Benchmark for vacancy-ordered double perovskite Rb2MnCl6

Volume: calculated: PBE 28.96 Å³/atom | expt.: 26.45 Å³/atom (diffraction)